crystal & space group & case & method & remark & result & expt. \\
\hline
tetragonal Ni2GdO4 & I41/a & neutral O vacancy, 28-atom cell & r2SCAN & - & density of states within about 0.4 eV of the Fermi level 0.295 states/eV per atom; spin polarisation near the Fermi level -43.50 %; net spin moment of the cell 32 μB; largest spin moment on one atom 6.755 μB & - \\
L21 AlFeCo2 & - & Ag at the Al position, 1 in 8 & r2SCAN & - & lattice constant a 5.693 Å; mean distance from the doped site to its 8 nearest neighbours 2.504 Å; change in volume per atom 1.994 % & - \\
tetragonal Ga2Te5 & I4/m & - & optB86b-vdW & - & computed widest gap near the Fermi level 0.980 eV; computed gap between filled and empty levels 0.980 eV & Ga2Te5 (I4/m): smallest direct gap 1.36 eV (film, optical absorption corrected for scattering) \\
orthorhombic Rb4CsI5 & Immm & (100) slab, 7.8 Å film & PBEsol & - & ionization potential 5.08 eV & - \\
monoclinic CuYSrS3 & P21/m & neutral S vacancy (next to 2 Sr and 3 Y), 36-atom cell & r2SCAN & - & net spin moment of the cell 0.000 μB; largest spin moment on one atom 0.000 μB & - \\
hexagonal Hf5Si3 & P63/mcm & Ru at the Hf position (8-fold site), 1 in 20 & r2SCAN & - & lattice constant a 7.820 Å; lattice constant c 5.440 Å; mean distance from the doped site to its 8 nearest neighbours 2.681 Å; change in volume per atom -1.791 % & - \\
theta-CuAl2 & I4/mcm & Mg at the Cu position, 6.25% Mg & v2-sregTM & doubtful: the k-mesh, or the interpolation on it, may be too coarse & density of states within about 0.4 eV of the Fermi level 0.342 states/eV per atom & - \\
tetragonal Zn4SSe3 & I-42m & neutral Se vacancy (site 2 of 2), 32-atom cell, from the pure elements & r2SCAN & - & defect formation energy 3.76 eV & - \\
cubic Al2Ta3C & P4132 & B at the C position, 1 in 4 & HSE06 & - & substitution energy 0.46 eV & - \\
La2PdNiCu & P21/m & (010) surface, 4.1 Å film & HSEsol & - & work function 2.59 eV & - \\
orthorhombic RhAsS & Pca21 & - & r2SCAN & - & computed smallest direct gap 1.797 eV & - \\
monoclinic TiHfS4 & C2/m & - & HSE06+D3 & - & mean spacing of the layers 5.923 Å & - \\
RuO2 & P42/mnm & - & r2SCAN & - & density of states within about 0.4 eV of the Fermi level 0.598 states/eV per atom & - \\
orthorhombic CrOCl & Pmmn & 2D form, 2 layers & r2SCAN+rVV10 & - & cleavage energy 0.25 J/m² & - \\
Ir2RhNiAl4 & P4mm & neutral Ni-on-Ir antisite (8-fold site), 32-atom cell, from the pure elements & HSE06 & doubtful: it includes the strain energy of another functional's geometry & defect formation energy 1.22 eV & - \\
ZrPd14Au & P4/mmm & neutral O interstitial, 32-atom cell & HISS & - & density of states within about 0.4 eV of the Fermi level 0.655 states/eV per atom & - \\